Computed values

At the PET-OMat-S (machine-learned potential) level, Ce2YMn4Sn4 in Immm shows a G_Hill of 34.39 GPa, a VRH Young's modulus of 86.03 GPa, a Poisson's ratio from the Hill-averaged bulk and shear moduli of 0.251, a longitudinal sound speed in the polycrystalline material of 3.785 km s⁻¹, a polycrystalline transverse sound velocity of 2.183 km s⁻¹ and a Debye temperature (elastic) of 256.5 K. At the PET-OMat-S (machine-learned potential) level, InCo2Fe2 in R-3m, No. 166 shows a G_Hill of 60.22 GPa, a VRH Young's modulus of 159.2 GPa, a c11 of 264.9 GPa, a c12 of 97.86 GPa, a c13 of 94.69 GPa and a c33 of 241.6 GPa. At the SevenNet-0+D3(BJ) (machine-learned potential) level, AgH4C2N3Te2 in P21/c, No. 14 (remark: doubtful: it relaxed to a cell whose proportions differ from the given one's by over 8%) shows a G_Hill of 6.29 GPa, a VRH Young's modulus of 17.00 GPa and a Poisson's ratio from the Hill-averaged bulk and shear moduli of 0.352. According to PET-OMat-S (machine-learned potential), CoKSe2 in C2/c, No. 15 (remark: not the ground state) has a G_Hill of 6.54 GPa, a VRH Young's modulus of 17.33 GPa, a Poisson's ratio from the Hill-averaged bulk and shear moduli of 0.325, a longitudinal sound speed in the polycrystalline material of 2.514 km s⁻¹, a polycrystalline transverse sound velocity of 1.280 km s⁻¹ and a Debye temperature (elastic) of 143.0 K. At the PET-MAD-S 1.6 (machine-learned potential) level, W5Zr4Ta in P4/mmm, No. 123 (with the lattice vectors of TaNb4W5) shows a G_Hill of 21.44 GPa, a VRH Young's modulus of 61.79 GPa, a c11 of 190.1 GPa, a c12 of 170.7 GPa, a c13 of 170.0 GPa and a c33 of 172.6 GPa. At the PET-OMat-S (machine-learned potential) level, LuScTl2Se4 in P2/m shows a G_Hill of 23.84 GPa, a VRH Young's modulus of 60.09 GPa, a Poisson's ratio from the Hill-averaged bulk and shear moduli of 0.260, a longitudinal sound speed in the polycrystalline material of 3.214 km s⁻¹, a polycrystalline transverse sound velocity of 1.830 km s⁻¹ and a Debye temperature (elastic) of 200.5 K. According to SevenNet-0+D3(BJ) (machine-learned potential), ZnCa2O3 in P-3m1, No. 164 has a G_Hill of 37.28 GPa, a VRH Young's modulus of 101.8 GPa, a c11 of 187.5 GPa, a c12 of 110.1 GPa, a c13 of 81.75 GPa and a c33 of 210.9 GPa. At the PBEsol level, SC16 GaAs in Pa-3 shows a G_Hill of 44.15 GPa, a VRH Young's modulus of 108.9 GPa, a c11 of 123.6 GPa, a c12 of 40.47 GPa, a c44 of 45.95 GPa and a Poisson's ratio from the Hill-averaged bulk and shear moduli of 0.234. As measured, GaAs (F-43m) has a shear modulus of 48.7 GPa and a Poisson's ratio of 0.23. As measured, GaAs (zincblende, F-43m) has a Young's modulus of 120 GPa. According to r2SCAN, La4ScGa3O12 in P-1 has a G_Hill of 87.33 GPa, a VRH Young's modulus of 224.6 GPa, a Poisson's ratio from the Hill-averaged bulk and shear moduli of 0.286, a longitudinal sound speed in the polycrystalline material of 6.537 km s⁻¹ and a polycrystalline transverse sound velocity of 3.580 km s⁻¹. According to PBEsol, Rb2Ag2HfSe4 in C222 has a G_Hill of 12.47 GPa, a VRH Young's modulus of 32.00 GPa, a Poisson's ratio from the Hill-averaged bulk and shear moduli of 0.283, a longitudinal sound speed in the polycrystalline material of 2.707 km s⁻¹ and a polycrystalline transverse sound velocity of 1.488 km s⁻¹. According to PET-OMat-S (machine-learned potential), LiRh7 in Fm-3m, No. 225 has a G_Hill of 116.9 GPa, a VRH Young's modulus of 296.2 GPa, a c11 of 316.8 GPa, a c12 of 158.5 GPa, a c44 of 151.9 GPa and a Poisson's ratio from the Hill-averaged bulk and shear moduli of 0.266. At the PET-MAD-S 1.6 (machine-learned potential) level, zeta-Ti4N3 shows a G_Hill of 117.3 GPa, a VRH Young's modulus of 296.5 GPa, a c11 of 401.8 GPa, a c12 of 105.2 GPa, a c13 of 122.3 GPa and a c33 of 376.8 GPa. According to MACE-MPA-0 (machine-learned potential), CoIr2W in Amm2, No. 38 has a G_Hill of 189.2 GPa, a VRH Young's modulus of 483.1 GPa, a Poisson's ratio from the Hill-averaged bulk and shear moduli of 0.276, a longitudinal sound speed in the polycrystalline material of 5.701 km s⁻¹, a polycrystalline transverse sound velocity of 3.170 km s⁻¹ and a Debye temperature (elastic) of 437.9 K. At the r²SCAN+D3(BJ) level, Zr2I5F in Amm2, No. 38 shows a G_Hill of 6.92 GPa, a VRH Young's modulus of 17.14 GPa and a Poisson's ratio from the Hill-averaged bulk and shear moduli of 0.239. At the r2SCAN level, beta-Fe2O3 (remark: doubtful) shows a G_Hill of 77.49 GPa, a VRH Young's modulus of 205.7 GPa, a c11 of 302.1 GPa, a c12 of 146.4 GPa, a c44 of 77.25 GPa and a Poisson's ratio from the Hill-averaged bulk and shear moduli of 0.327. In experiments on Fe2O3 (R-3c), the Young's modulus is 228 GPa (298 K). In experiments on Fe2O3 (hematite, R-3c), the shear modulus is 91 GPa (298 K) and the Poisson's ratio is 0.28. At the r2SCAN level, PbPtTi in F-43m, No. 216 shows a G_Hill of 47.09 GPa, a VRH Young's modulus of 126.6 GPa, a c11 of 189.1 GPa, a c12 of 108.9 GPa, a c44 of 52.41 GPa and a Poisson's ratio from the Hill-averaged bulk and shear moduli of 0.344.